Simulation summary

- YNbB₄ (P6/mmm), (101̄3) facet: r2SCAN meta-GGA E_surf 2.7 J/m^2
- LuAu3Ga2O6 (P63/mcm): r2SCAN meta-GGA V/N 13 Å³ per atom
- RuSeS (P2₁3), temperature: 300: HSE06 hybrid DFT largest principal value of the lattice thermal conductivity tensor at 300 K (HSE06, phonon BTE) 30.88 W/m-K, orientation-averaged phonon thermal conductivity at 300 K excluding phonon-isotope scattering (BTE with the HSE06 hybrid functional) 33.33 W/m-K, proportion of heat-carrying phonon scattering due to 4-phonon interactions at 300 K (Peierls-Boltzmann equation, HSE06 hybrid functional) 1.1 %, phonon mean free path at 50% cumulative lattice thermal conductivity at 300 K (BTE, HSE06) 122.6 nm, κ_lat (a axis, 300 K, HSE06 BTE) 30.88 W/m-K, lattice thermal conductivity κb at 300 K from HSE06 BTE calculations 30.88 W/m-K
- Fe₃Cu₂Au₃ (P4/mmm), (104) facet: r2SCAN meta-GGA work function Φ 4.8 eV
- Sr3Ni2O6 (R-3c): r2SCAN+U V/N 13 Å³ per atom
- Pd25Ge9 (P-3): r2SCAN meta-GGA V/N 15 Å³ per atom
- La₃BeTiTe₃S₄ (P6₃): r2SCAN with independent particles and HSE06's gap polarization anisotropy of the absorption onset 0.01 eV, independent-particle electronic dielectric constant 7.95, photovoltaic efficiency limit for an absorber thickness of 30 nm 8.2 %, linear absorption coefficient at a wavelength of 589 nm 1.84 per μm
- Si₂ON₂ (Cmc2₁), temperature: 300: Boltzmann equation in the hybrid HSE06 average lattice thermal conductivity at 300 K from the Boltzmann transport equation (HSE06) 89.21 W/m-K, HSE06 lattice thermal conductivity along the least conductive direction at 300 K 73.0 W/m-K, HSE06 Boltzmann-transport lattice thermal conductivity anisotropy (highest/lowest direction) at 300 K 1.36, mean frequency-normalised phonon linewidth at 300 K from HSE06 Boltzmann transport 0.36 %, proportion of lattice thermal conductivity due to interband phonon tunnelling at 300 K (Boltzmann transport, HSE06) 0.25 %
- Pd₈O₄BrCl₇ (P1): r2SCAN meta-GGA theoretical band gap 1.0 eV
- MoIr₂ (Pmmn), (100) facet: r2SCAN meta-GGA work function Φ 5.1 eV
- Pd₆AuSb (Fm3̄m): r2SCAN meta-GGA shear modulus G 37 GPa, E 104 GPa
- BP (R3m): Slack's formula on r2SCAN+rVV10's elastic constants Slack-model lattice thermal conductivity κL at 300 K 203.6 W/m-K; vs measured: BP (F-43m): thermal conductivity 350 W/(m K) (300 K)
- MgBeP2S6 (P-31c): HSE06+D3 formation energy -0.7 eV atom⁻¹
- Ba₇Cd₂Zn₄Hf₄O₂₁ (Cmmm): r2SCAN meta-GGA density 6.86 g cm⁻³, energy above the lowest-energy combination of other phases 120 meV/atom, crystal binding energy relative to isolated atoms 5.56 eV atom⁻¹
- Pt8Si3B (Cm): r2SCAN meta-GGA formation energy -0.6 eV atom⁻¹
- KBa₂AlTe₄ (Pnma): r2SCAN+rVV10 formation energy -1.5 eV atom⁻¹
- TiMoC2 (P21/c): r2SCAN meta-GGA V/N 10 Å³ per atom
- Cu₂Zn₃(AsO₄)₃ (C2/c): r2SCAN+U bulk elastic modulus 128 GPa
- TlSn₂Br₅ (Pna2₁), (110) facet: r2SCAN+rVV10 E_surf 0.2 J/m^2
- BaSr₂Be₄Si₄B₄O₂₁ (Pmn2₁): r2SCAN meta-GGA (remark: without LO-TO splitting) highest optical phonon frequency at Γ 1316 cm-1
- Tm₆TaO₁₂ (R3̄): r2SCAN meta-GGA (remark: 4f levels left out) theoretical band gap 0.0 eV
- ordered ZnGa₀.₅Al₀.₅ (R3̄m): r2SCAN+rVV10 net spin moment 0.0 μB per atom
- Rh₃Zn₂Si (P3̄m1), spin-orbit: if heavy: r2SCAN meta-GGA 300 K resistivity of 8-nm-wide square nanowires from r2SCAN, corrected for spin-orbit interaction where applicable 19.4 micro-ohm cm
- Cs₄Mg₃Br₄Cl₆ (Cmce): HSE06 hybrid DFT theoretical smallest direct gap 5.62 eV, theoretical band gap in the presence of spin-orbit coupling 5.51 eV